DFT results

1. chalcopyrite AgGaSe2: MVS computed largest energy gap near the Fermi level 1.667 eV, computed electronic gap between occupied and empty levels 1.667 eV [experiment: band gap = 1.83 eV (direct)]
2. wolframite-type NiMoO4 (space group P2/c), Fe on the Ni site, 1 out of 4: hybrid DFT (HSE06) (remark: not the ground state) computed largest energy gap near the Fermi level 1.206 eV, computed electronic gap between occupied and empty levels 0.871 eV, net magnetic moment of the simulation cell (spin only) 10 Bohr magnetons, maximum atom-resolved spin moment 3.513 Bohr magnetons [experiment: undoped NiMoO4 (P2/c): band gap = 1.7 eV (polycrystal, 295 K, optical reflectance edge)]
3. cubic GaP, Be on the Ga site, 1 out of 16: hybrid DFT (HSE06) computed largest energy gap near the Fermi level 2.198 eV, computed electronic gap between occupied and empty levels 0.000 eV [experiment: undoped GaP (F-43m): band gap = 2.26 eV (300 K)]
4. Sr2HfPtO6 (space group C2/m): HISS computed largest energy gap near the Fermi level 4.453 eV, computed electronic gap between occupied and empty levels 4.453 eV
5. MgHg3Se2Te2 (space group Pmm2), Ga substituting for Hg (next to 2 Se and 2 Te), 1 in 12: hybrid DFT (HSE06) computed largest energy gap near the Fermi level 0.349 eV, computed electronic gap between occupied and empty levels 0.000 eV
6. thortveitite-type In2Si2O7, Y on the In site, 1 out of 8: hybrid DFT (HSE06) computed largest energy gap near the Fermi level 4.940 eV, computed electronic gap between occupied and empty levels 4.940 eV
7. InGa3Al4As8 (space group Cm), Se substituting for As (site 5 of 8), 1 in 24: DFT (PBEsol) (remark: doubtful) computed largest energy gap near the Fermi level 0.477 eV
8. Mg2FeTaO6 (space group R3), Cl on the O site (site 1 of 2), x_Cl = 4.17%: r2SCAN+rVV10 (remark: not the ground state) computed largest energy gap near the Fermi level 1.639 eV, computed electronic gap between occupied and empty levels 0.000 eV
9. ordered Hf0.6Zr0.4S1.8Se0.2 (space group P3m1), neutral missing S atom (site 5 of 9), supercell of 45 atoms: r2SCAN+D3(BJ) (remark: doubtful: the moment doesn't fit the electron count, so bands are partly filled on this k-mesh) computed largest energy gap near the Fermi level 0.328 eV, computed electronic gap between occupied and empty levels 0.000 eV
10. ordered Cd0.4Hg0.2Zn0.4S (space group Cm), neutral missing Cd atom (site 2 of 2), supercell of 30 atoms: DFT (PBEsol) computed largest energy gap near the Fermi level 1.072 eV, computed electronic gap between occupied and empty levels 0.000 eV
11. double perovskite NaLa2IrO6: DFT (r2SCAN) computed largest energy gap near the Fermi level 2.369 eV, computed electronic gap between occupied and empty levels 0.191 eV
12. ilmenite-type NiTiO3, Mo on the Ti site, 1 out of 8: TM (remark: not the ground state; doubtful) computed largest energy gap near the Fermi level 0.738 eV, computed electronic gap between occupied and empty levels 0.231 eV
13. LuCuO2 (space group P63/mmc), Ti substituting for Lu, 1 in 8: DFT (PBEsol) computed largest energy gap near the Fermi level 1.946 eV, computed electronic gap between occupied and empty levels 0.193 eV
14. K2HgSiTe4 (space group I-42m): DFT (r2SCAN) computed largest energy gap near the Fermi level 1.069 eV, computed electronic gap between occupied and empty levels 1.069 eV
15. Ag4TeO4S (space group P2_13): hybrid DFT (HSE06) computed largest energy gap near the Fermi level 1.626 eV, computed electronic gap between occupied and empty levels 1.626 eV
16. kesterite Cu2ZnGeS4 (space group I-4), Se substituting for Ge, 1 in 4: r2SCAN0 computed largest energy gap near the Fermi level 1.707 eV, computed electronic gap between occupied and empty levels 1.707 eV [experiment: undoped Cu2ZnGeS4 (I-4): band gap = 2.25 eV (single crystal, spectroscopic ellipsometry at room temperature)]